Ca5Ir19P12 (P-62m): theory against experiment

Volume: calculated: r2SCAN 15.12 Å³/atom | measured: 15.05 Å³/atom (diffraction)